DFT results

Compound  Symmetry  Functional  Volume [Å³ per atom]  experimental value
RhLi4H4  #87  PBEsol  9  volume = 9.18 Å³/atom (diffraction)
AlCu2Li  #225  r²SCAN  12  -
Au3Fe  #123  r²SCAN  17  -
defect chalcopyrite zinc indium selenide  -  r²SCAN  28  volume = 26.60 Å³/atom (diffraction)
PbO  P4/nmm  HSE06  22  volume = 19.63 Å³/atom (78 K, diffraction)
NaSbP2O8  #12  r2SCAN+rVV10  12  -
BaPd2P2  I4/mmm  r²SCAN  21  -
Lu2TaMoC4  R-3m  r²SCAN  12  -